{"formula": "Zr4HfS3Se7", "sg": "P3m1", "case": "uniaxial [11-20] strain of +2%", "xc": "rVV10", "calculated direct band gap [eV]": 0.761}
{"formula": "Al3Ga2P4As", "sg": "Imm2", "case": "+2.4% biaxial strain in (010), no Poisson relaxation", "xc": "HISS", "calculated direct band gap [eV]": 2.523}
{"formula": "BeCd4SeTe4", "sg": "R3m", "xc": "PBEsol", "calculated direct band gap [eV]": 0.541}
{"formula": "silica", "sg": "I-42d", "case": "uniaxial [110] strain of +1%", "xc": "HSE06", "calculated direct band gap [eV]": 7.545, "measured": "unstrained SiO2 (P42/mnm): optical gap = 8.75 eV (single crystal, 290 K, optical absorption threshold)"}
{"formula": "AlGa2InP4", "sg": "R3m", "xc": "PBEsol", "calculated direct band gap [eV]": 0.981}
{"formula": "half-Heusler IrTiSb", "case": "uniaxial strain ∥ [110]: +2.4%, transverse dimensions constant", "xc": "LDA", "calculated direct band gap [eV]": 1.569, "measured": "unstrained IrTiSb (F-43m): smallest direct gap = 2.4 eV (powder, diffuse reflectance)"}
{"formula": "ZnCdTl2F6", "sg": "P4/mmm", "case": "(001) in-plane biaxial strain of +1.2%", "xc": "r2SCAN+SOC", "calculated direct band gap [eV]": 4.173}
{"formula": "zinc-blende ZnS", "sg": "F-43m", "case": "+0.8% biaxial strain in the (110) plane", "xc": "QSGW", "calculated direct band gap [eV]": 4.062, "measured": "unstrained ZnS (sphalerite, F-43m): band gap = 3.6 eV"}
{"formula": "rubidium auride", "sg": "Fm-3m", "case": "fixed CsAu cell", "xc": "RS-DDH", "calculated direct band gap [eV]": 3.752}
{"formula": "ZnMg3Si2O8", "sg": "R-3m", "xc": "r2SCAN", "calculated direct band gap [eV]": 4.563}
{"formula": "ZrS3", "sg": "P21/m", "case": "+1% uniaxial strain along [100]", "xc": "revM11", "calculated direct band gap [eV]": 7.037, "measured": "unstrained ZrS3 (ZrSe3 type, P21/m): smallest direct gap = 2.57 eV (single crystal, E perpendicular to b, optical absorption)"}
{"formula": "AlGa2InAs4", "sg": "I-42m", "xc": "OFR2", "calculated direct band gap [eV]": 0.763}
{"formula": "CuLiNaPS4", "sg": "I-4", "xc": "HSE06", "calculated direct band gap [eV]": 3.387}
{"formula": "ZnC4H4Se4", "sg": "C2", "xc": "HSE06", "calculated direct band gap [eV]": 2.616}
{"formula": "InBN2", "sg": "P-4m2", "case": "+3% uniaxial strain along [001]", "xc": "HSE06", "calculated direct band gap [eV]": 1.726}
{"formula": "Al6PAs2Sb3", "sg": "P3m1", "xc": "HSE06", "calculated direct band gap [eV]": 0.985}
{"formula": "AlGaIn3P5", "sg": "Cm", "case": "at a pressure of 6 GPa", "xc": "DD-RSH-CAM", "calculated direct band gap [eV]": 2.447}
{"formula": "GeTiO4", "sg": "C2221", "case": "fixed GeSiO4 cell", "xc": "HSE06", "calculated direct band gap [eV]": 5.988}
{"formula": "Pb5Se4Te", "sg": "C2/m", "case": "uniaxial strain ∥ [001]: +1.5%, transverse dimensions constant", "xc": "HISS", "calculated direct band gap [eV]": 1.017, "strain energy per atom [meV/atom]": 1.570, "stress along the uniaxial loading direction (positive for tension) [GPa]": 1.111}
{"formula": "Y2Hf2O7", "sg": "C2/m", "xc": "DD-r2SCANH", "calculated direct band gap [eV]": 7.443}
{"formula": "NaCsPH", "sg": "P3m1", "xc": "PBEsol", "calculated direct band gap [eV]": 1.372}
{"formula": "ZnHg2CdTe4", "sg": "P-4m2", "case": "(110) in-plane biaxial strain of +1%", "xc": "HSE06", "calculated direct band gap [eV]": 0.677, "strain energy per atom [meV/atom]": 0.982, "average in-plane stress (tensile positive) [GPa]": 0.463}
{"formula": "GeGaAsS", "sg": "P3m1", "xc": "HSE06+D3(BJ)", "calculated direct band gap [eV]": 1.523, "orientationally averaged effective hole mass (harmonic average) [m0]": 0.393}
{"formula": "AgRbCsSb", "sg": "Ama2", "case": "(001) in-plane biaxial strain of -1.5%", "xc": "HSE06", "calculated direct band gap [eV]": 1.873}
{"formula": "AuBiS2", "sg": "R-3m", "case": "+1.5% biaxial strain in the (0001) plane, other dimensions held", "xc": "r2SCAN", "calculated direct band gap [eV]": 1.692}
{"formula": "orthorhombic lead(II) oxide", "case": "(100) in-plane biaxial strain of -0.5%", "xc": "HSE12", "calculated direct band gap [eV]": 3.559, "measured": "unstrained PbO (P4/nmm): smallest direct gap = 2.84 eV (300 K, optical absorption)"}
{"formula": "GeSi7", "sg": "Cm", "case": "-2.4% biaxial strain in (001), no Poisson relaxation", "xc": "LC-ωPBE", "calculated direct band gap [eV]": 5.799, "strain energy per atom [meV/atom]": 20.30, "average in-plane stress (tensile positive) [GPa]": -7.170}
{"formula": "GaCdInF6", "sg": "P312", "case": "+3.6% biaxial strain in (0001), no Poisson relaxation", "xc": "r2SCAN", "calculated direct band gap [eV]": 3.378}
{"formula": "Bi4Ga4CdSe", "sg": "R3m", "xc": "M08-SO", "remark": "doubtful: the k-points may have missed a band edge, or a crossing of bands", "calculated direct band gap [eV]": 0.994}
{"formula": "AuLaMgP2", "sg": "P3m1", "xc": "mBJ", "calculated direct band gap [eV]": 1.207}
{"formula": "MgCd2STe2", "sg": "Imm2", "xc": "HSE06", "calculated direct band gap [eV]": 1.763}
{"formula": "BaNa2SiTe4", "sg": "I-42m", "xc": "PBEsol", "calculated direct band gap [eV]": 0.963}